Computed values

monoclinic LaInSeS [Pm], lattice fixed to that of LaAlSeS
functional: DFT-r2SCAN
theoretical Eg: 0.36 eV

rhombohedral CsReCl6 [R-3]
functional: DFT-r2SCAN
remark: without LO-TO splitting
maximum zone-center phonon frequency (no LO-TO splitting): 371 cm-1

rhombohedral ordered TiPtGe0.5Sn0.5 [R3m]
functional: DFT-PBEsol
lowest zone-center optical phonon frequency (negative if imaginary): 81.33 cm-1

tetragonal VW2 [I4/mmm]
functional: DFT-HSE06
lowest zone-center optical phonon frequency (negative if imaginary): 162.4 cm-1

K2LiAlH6 [Fm-3m], +0.8% biaxial strain in the (001) plane
functional: DFT-r2SCAN
strain energy per atom: 0.260 meV atom⁻¹
mean in-plane stress (negative in compression): 0.437 GPa

Rb3BiF6 [R3]
functional: DFT-PBEsol
electron effective mass: 1.56 mₑ

trigonal ordered In0.5Ga0.5Bi [P3m1]
functional: DFT-r2SCAN
average volume per atom: 35.3 Å³/atom

tetragonal LaPtAu2 [I4/mmm]
functional: DFT-HSE06
lowest zone-center optical phonon frequency (negative if imaginary): 57.77 cm-1

tetragonal ordered Sr0.5Ca0.5Te3 [P-4]
functional: AM05
orientationally averaged effective hole mass (harmonic average): 0.266 mₑ

tetragonal PtNi5 [P4/mmm], lattice fixed to that of CoNi5
functional: HSEsol
remark: doubtful: the cell isn't fully relaxed
N(E) within ~0.2 eV of EF: 0.385 states/eV per atom
spin polarization near the Fermi level: -44.15 %
max. atomic spin moment ms: 1.008 μB

V4CN3 [P2/m]
functional: DFT-PBEsol
lowest zone-center optical phonon frequency (negative if imaginary): 239.5 cm-1
electron-phonon coupling constant λ: 0.456
electron mean free path at 300 K: 5.114 nm

orthorhombic SnGe2C2 [Imm2]
functional: DFT-r2SCAN
formation energy from the elements: 1.10 eV/atom

tetragonal MnIr2Al3 [P4/mmm]
functional: PBEsol+DMFT
largest persistent d-electron local moment in the paramagnet: 1.694 μB
instantaneous d-shell moment (maximum over sites): 2.403 μB
mass enhancement m*/m: 3.151

Al2Se2Te [I41md], -1.5% uniaxial strain along [100]
functional: PBE0
theoretical minimum direct band gap: 4.079 eV

cubic PdTl2F6 [Fm-3m]
functional: DFT-r2SCAN
remark: doubtful: two programs disagree under PBEsol
theoretical minimum direct band gap: 1.953 eV

tetragonal La2Mn2O3Se2 [I4/mmm]
functional: DFT-HSE06
total magnetic moment per atom: 0.00 μB/atom

ThSe2Cl2 [C2/m], +1.5% biaxial strain in the (001) plane
functional: rVV10
remark: without LO-TO splitting
maximum zone-center phonon frequency (no LO-TO splitting): 263 cm-1

TaW2Ti [Imm2]
functional: HSEsol
N(E) within ~0.4 eV of EF: 0.700 states/eV per atom

rhombohedral Sr2AuO2Br [R-3m]
functional: WC
electron effective mass: 0.65 mₑ

Ga6AsP3Sb2 [P1]
functional: HSE12s
theoretical minimum direct band gap: 1.379 eV

monoclinic Sn2PbSiO8 [C2/m]
functional: LDA (VWN)
theoretical Eg: 0.35 eV

orthorhombic VRu3O8 [Immm]
functional: DFT-HSE06
remark: doubtful: it includes the strain energy of another functional's geometry
formation energy from the elements: -1.31 eV/atom

Sn5C4Ge [I-4]
functional: DFT-HSE06
electron effective mass: 0.07 mₑ

orthorhombic ScSi2 [Cmcm]
functional: DFT-r2SCAN
average volume per atom: 16.8 Å³/atom
experimental value: ScSi2 (P6/mmm): volume 14.97 Å³/atom (diffraction)